Br$_6$PdTl$_2$ (space group R-3) was studied in r2SCAN+rVV10, where its cell volume per atom equals 29.1 Å³/atom.
NiAs-type manganese selenide was studied in r2SCAN+rVV10, where its maximum eigenvalue of the hole effective-mass tensor equals 0.63 m_0, its energy separation between the highest and second-highest valence bands at the VBM k-point equals 0.00 eV, its smallest splitting between the lowest and next conduction bands near the conduction band minimum equals 1.12 eV and its smallest energy separation to the next band among states near the valence band maximum equals 0.00 eV.
Within crystal optics for second-harmonic generation (r2SCAN+rVV10's bands, shifted to HSE06's gap), tetragonal PbTiO3 (space group P4mm) (wavelength: 1064) is found to have a birefringence at 1064 nm of 0.074 and a shortest phase-matching SHG output wavelength of 567 nm.
B$_2$O$_6$RbSb (space group Pmn2$_1$) was studied in r2SCAN with independent particles and HSE06's gap, where absorption reaches 1 per μm (remark: by direct transitions alone, 0.53 eV above the indirect gap), where its absorption onset (α = 1 μm⁻¹) equals 5.37 eV.
Experimentally, Ba4Bi3KO (I4/mcm) has a volume of 37.22 Å³/atom (293 K, diffraction). Ba$_4$Bi$_3$KO (space group I4/mcm) was studied in r2SCAN+rVV10, where its cell volume per atom equals 37.5 Å³/atom.
Within HSE06 hybrid DFT, Cu$_2$LiO$_4$V (space group P-42m) is found to have a calculated energy band gap of 2.11 eV.
In experiments on SnS (orthorhombic), the refractive index is 3.6 (single crystal, infrared, extrapolated to zero wavelength, excluding lattice and free-carrier parts, infrared reflection). Within r2SCAN+rVV10, tin monosulfide (space group P6$_3$mc) (gap: own, wavelength: 589, thickness: 500) is found to have a calculated blueshift of the optical absorption onset from the electronic band gap of 0.41 eV, a calculated Kane parameter E$_p$ for the transition across the lowest direct bandgap of 0.45 eV, a difference in optical absorption threshold between polarizations of 0.53 eV, an absorption coefficient at 589 nm of 19.98 per μm, a photovoltaic efficiency limit for an absorber thickness of 500 nm of 13.6 % and a n at 589 nm of 4.12.
parkerite-type Bi$_2$Pd$_3$Se$_2$ was studied in r2SCAN+rVV10, where its cell volume per atom equals 21.8 Å³/atom.
Ba$_2$Nb$_2$O$_7$ (space group Ima2) was studied in DFT (PBEsol), where its cell volume per atom equals 14.8 Å³/atom.
Within r2SCAN meta-GGA, BF$_5$Li$_2$ (space group C2/m) is found to have a ν$_{NQR}$(⁷Li) of 0.171 MHz and a quadrupole coupling constant C$_Q$ of ⁷Li of 0.339 MHz.
Within DFT (PBE), LaRh3Al2 (space group P6/mmm) is found to have a formation energy per atom of -0.89 eV per atom.
Within r2SCAN meta-GGA, Han purple (space group Pmmm) (remark: the magnetic order is undecided) is found to have a net magnetization of 0.10 μ_B/atom.
CPbSc$_2$ (space group P6$_3$/mmc) was studied in r2SCAN meta-GGA, where its electron-phonon resistivity at 300 K along the direction of highest conductivity equals 18.01 uOhm cm, its maximum-to-minimum directional resistivity ratio equals 11.40, its phonon contribution to the resistivity at 77 K (Ziman formula, r2SCAN meta-GGA) equals 4.82 uOhm cm, its temperature coefficient of the phonon-limited resistivity at 300 K in r2SCAN equals 0.37 % per K, its Drude momentum relaxation time at T = 300 K calculated with r²SCAN equals 9.0 fs and its r2SCAN plasma frequency equals 4.60 eV.
Within r2SCAN+rVV10, Cl$_6$Na$_2$Te (space group P-31m) is found to have a cell volume per atom of 25.6 Å³/atom.
Within r2SCAN meta-GGA, FeGeSe2 (space group Aem2) is found to have a largest atomic magnetic moment of 3.10 μ_B, a saturation magnetic polarisation J$_s$ of 0.00 T and an energy of the lowest non-ferromagnetic order relative to the ferromagnetic state of -284.1 meV per magnetic atom.
ScTcZr (space group I4mm) was studied in r2SCAN+rVV10, where its crystal density equals 6.54 g/cm^3, its decomposition energy (negative if stable) equals 28 meV/atom, its cohesive energy (E$_{coh}$) equals 5.85 eV per atom and its total DOS at the Fermi energy equals 0.65 per eV per atom.
Within a learned potential, on a structure that the potential relaxed and DFT didn't, B$_3$F$_{12}$K$_2$Na (space group P2$_1$3) is found to have a volume of the MLFF-optimized structure without DFT optimization of 15.79 Å³/atom, a MLFF formation energy E$_{form}$ of the MLFF-optimised structure without DFT re-optimisation of -3.226 eV per atom and a machine-learned force field energy above the hull of competing phases (MLFF-optimised geometry, not optimised by DFT) of 34 meV/atom.
Within r2SCAN meta-GGA, F$_7$Li$_9$P$_2$Zn$_2$ (space group P4/nmm) is found to have a cell volume per atom of 10.5 Å³/atom.
aluminum carbide (space group Fd-3m) was studied in the Wannier-Mott model (on r2SCAN's masses and permittivity), where its Wannier exciton Bohr radius a$_X$ equals 28.2 Å and its exciton binding energy in the hydrogenic Wannier model equals 0.033 eV.
AsO$_2$S$_4$Sb$_3$ (space group P1) was studied in r2SCAN+D4, where its smallest energy separation to the next band among states near the valence band maximum equals 0.42 eV, its effective hole mass m$_h$* along the direction of smallest mass equals 0.50 m_0, its maximum eigenvalue of the hole effective-mass tensor equals 9.19 m_0, its energy separation between the highest and second-highest valence bands at the VBM k-point equals 0.57 eV, its average in-plane m$_h$* equals 2.11 m_0 and its splitting between the spin-up and spin-down conduction band minima equals 0.00 eV.
ClO$_4$Ta (space group P2) was studied in r2SCAN+rVV10, where its cell volume per atom equals 14.9 Å³/atom.
When Li2AgBi (F-43m) is measured, the volume is 19.10 Å³/atom (diffraction). Within r2SCAN meta-GGA, Li2AgBi (space group Fm-3m) is found to have a cell volume per atom of 18.7 Å³/atom.
Within r2SCAN meta-GGA, tantalum dihydride (space group Fm-3m) (spin-unpolarized) is found to have a crystal density of 13.26 g/cm^3 and a total DOS at the Fermi energy of 0.346 per eV per atom.
BiSbTh (space group I4/mmm) was studied in r2SCAN meta-GGA, where its calculated energy band gap equals 0.00 eV.
NaSrBrCl2 (space group P63mc) was studied in PBEsol, for one domain at 0 K, where its magnitude of the longitudinal piezoelectric coefficient d$_{33}$ along c equals 53.6 pC/N.
ScZrCd2 (space group Pm-3m) was studied in r2SCAN meta-GGA, where its electron group velocity at the Fermi surface equals 3.07 10⁵ m/s.
Within r2SCAN+rVV10, C$_2$HfN$_2$S$_3$ (space group C2/m) is found to have a formation energy per atom of -0.39 eV per atom.
Within r2SCAN meta-GGA, Cl$_2$FSc (space group Immm) is found to have a net magnetization of 0.00 μ_B/atom.
AsOsP (space group Pmn2$_1$) was studied in r2SCAN, of the electrons alone, at long wavelengths, where its birefringence equals 0.508 and its refr. index equals 4.119.
Measurements on V2O5 (Pmmn) find a smallest direct gap of 2.3 eV (powder, diffuse reflectance). Within r2SCAN meta-GGA, vanadium pentoxide (space group P1) (spin-unpolarized) is found to have a calculated minimum direct energy gap of 1.84 eV.
Experiment gives CsB3O5 (P212121) an optical gap of 7.42 eV (absorption edge). cesium triborate (space group P2$_1$2$_1$2$_1$) was studied in HSE06 hybrid DFT, where its calculated minimum direct energy gap equals 7.25 eV.
MnNbSi (space group P-62m) was studied in r2SCAN meta-GGA, where its formation energy per atom equals -0.60 eV per atom.